First-principles data

* orthorhombic ordered In$_{0.5}$Al$_{0.5}$O [Pbca]: r2SCAN meta-GGA total magnetic moment per atom 0.0 Bohr magnetons per atom
* cubic MoTcSb [F-43m]: HSE06 hybrid DFT calculated bandgap 0.0 eV
* hexagonal V$_{5}$P$_{3}$ [P6$_{3}$/mcm]: r2SCAN meta-GGA (remark: the magnetic order is undecided) total magnetic moment per atom 0.0 Bohr magnetons per atom
* tetragonal Rb$_{2}$PbBr$_{6}$ [I4/m]: r2SCAN meta-GGA calculated density 4.43 g/cm³, decomposition energy ΔE$_{d}$ (compound minus competing phases) 30 meV/atom, cohesion energy 2.63 eV atom⁻¹
* NaMn2AuP2 [I4mm]: HSE06 hybrid DFT calculated smallest direct gap 1.30 eV, calculated density 4.98 g/cm³
* rhombohedral NaGaGeP$_{2}$ [R3m], temperature: 300: Boltzmann equation in PET-MAD, on a structure that the potential relaxed and DFT didn't coherence (tunnelling) conductivity normalised to total κ$_{L}$ at 300 K (BTE, MLIP force constants) 2 %, fractional four-phonon scattering rate Γ$_{4}$/Γ$_{tot}$ of heat-carrying phonons at 300 K from the Boltzmann transport equation (BTE) using an ML interatomic potential 15 %, phonon mean free path at 50% cumulative lattice thermal conductivity at 300 K (BTE, machine-learning potential) 23.6 nm
* LiNbO3 [Pna21]: HSE06 hybrid DFT calculated bandgap 4.6 eV; vs observed: LiNbO3 (phase not stated): band gap = 4.19 eV (6 K, indirect, optical absorption)
* LiCN2H [R3]: r2SCAN meta-GGA volume per atom 9 Å3/atom
* rhombohedral Li$_{3}$RhAl$_{4}$ [R3m]: r2SCAN meta-GGA calculated density 3.32 g/cm³, cohesion energy 3.52 eV atom⁻¹, D(E$_{F}$) 0.249 per eV per atom
* Ca2PCl [R-3m]: r2SCAN+rVV10 calculated density 2.43 g/cm³, decomposition energy ΔE$_{d}$ (compound minus competing phases) 17 meV/atom, cohesion energy 4.28 eV atom⁻¹
* Li4Ge2I7Br [Pm]: r2SCAN meta-GGA formation energy from the elements -0.9 eV atom⁻¹
* NbOBr2 [Imm2]: an independent-particle absorption spectrum (r2SCAN+D4, shifted to HSE06's gap) (remark: by direct transitions alone, 0.38 eV above the indirect gap) absorption onset (α = 1 μm⁻¹) 2.18 eV
* rhombohedral K$_{3}$AgCl$_{4}$ [R3m]: a fit to the RPA's screening (on r2SCAN's bands) inverse range of the dielectric screening 1.27 Å⁻¹
* orthorhombic MgAlGe [Pnma], ISPIN = 1: r2SCAN meta-GGA formation energy from the elements -0.1 eV atom⁻¹
* orthorhombic MgAuGe [Imm2], ISPIN = 1: r2SCAN meta-GGA formation energy from the elements -0.3 eV atom⁻¹
* cubic PtBi$_{2}$ [Fm-3m]: r2SCAN meta-GGA room-temperature resistivity 12 μΩ·cm; vs observed: PtBi2 (Pa-3): resistivity = 40 μΩ cm (single crystal, 300 K, dc transport in the)
* monoclinic SbI$_{3}$ [C2/m]: r2SCAN+rVV10 calculated bandgap 1.8 eV; vs observed: SbI3 (R-3): band gap = 2.1 eV (single crystal, 295 K, optical absorption)
* cubic Rh$_{2}$BeSi [Fm-3m]: r2SCAN meta-GGA calculated density 8.75 g/cm³, cohesion energy 5.69 eV atom⁻¹, D(E$_{F}$) 0.23 per eV per atom
* cubic LiMg$_{2}$In [Fm-3m]: r2SCAN, for the best-conducting or the mean polarisation lowest plasmon energy ħω_p (highest-conductivity or averaged polarization) 11.33 eV
* hexagonal NaN$_{3}$ [P6/mmm]: r2SCAN meta-GGA formation energy from the elements -0.1 eV atom⁻¹; vs observed: NaN3 (R-3m): formation enthalpy = 21.71 kJ/mol (298 K)
* YTe2 [P4/nmm]: DFT (PBEsol) phonon contribution to the resistivity at T = 300 K along the best-conducting axis 19.80 μΩ·cm, ρ$_{max}$/ρ$_{min}$ over crystal directions 25.69, Ziman resistivity ρ$_{e}$-ph at T = 77 K 6.23 μΩ·cm, phonon-limited TCR at 300 K 0.34 % per K, Drude scattering time τ at 300 K 6.9 fs, plasma frequency (PBEsol) 4.95 eV
* hexagonal BaTiGe$_{3}$O$_{9}$ [P-6c2]: r2SCAN meta-GGA electronic dielectric constant 3.42, lowest optical phonon frequency at Γ 57 cm⁻¹, highest zone-centre phonon wavenumber with the longitudinal-optical (LO) correction 934 cm⁻¹, average frequency ω$_{avg}$ of the polar lattice vibrations 121 cm⁻¹
* Ga2GeS4 [P-3m1]: r2SCAN+rVV10 formation energy from the elements -0.6 eV atom⁻¹
* cubic Cs$_{2}$RbYCl$_{6}$ [Fm-3m]: r2SCAN+rVV10 volume per atom 36 Å3/atom
* orthorhombic Tl$_{3}$AsO$_{4}$ [Imm2]: r2SCAN+rVV10 formation energy from the elements -1.2 eV atom⁻¹
* CaF2 [Pnma]: r2SCAN meta-GGA pressure coefficient of the highest zone-center phonon frequency 4.62 cm⁻¹ per GPa, −∂ln ω/∂ln V of the highest-frequency phonon at Γ 0.92, pressure coefficient of the highest-frequency Raman-active mode 6.89 cm⁻¹ per GPa, minimum Grüneisen parameter of zone-center modes above 50 cm⁻¹ 0.14, B (hydrostatic compression) 85 GPa, ω$_{max}$(Γ) without LO-TO splitting 426 cm⁻¹; vs observed: CaF2 (fluorite, Fm-3m): highest zone-centre phonon = 323 cm⁻¹ (single crystal, 300 K, Raman spectroscopy)
* Na2Be3Al2F14 [P21/m]: r2SCAN+rVV10 formation energy from the elements -3.6 eV atom⁻¹
* orthorhombic BaSnH [Cmcm]: r2SCAN meta-GGA r2SCAN resistivity of a square wire of width 8 nm at 300 K 46.7 μΩ·cm
* monoclinic ZnGeSbP [Cc]: r2SCAN+rVV10 total magnetic moment per atom 0.0 Bohr magnetons per atom
* orthorhombic InHSeS [Cmc2$_{1}$]: r2SCAN with spin-orbit coupling valence-band-edge valley splitting calculated with r²SCAN 0.000 meV
* orthorhombic NaMgSeCl [Pmc2$_{1}$]: r2SCAN meta-GGA total magnetic moment per atom 0.0 Bohr magnetons per atom
* monoclinic SrCa$_{2}$(O$_{2}$)$_{3}$ [C2]: r2SCAN, of the electrons alone, at long wavelengths refr. index 1.762, birefringence Δn 0.100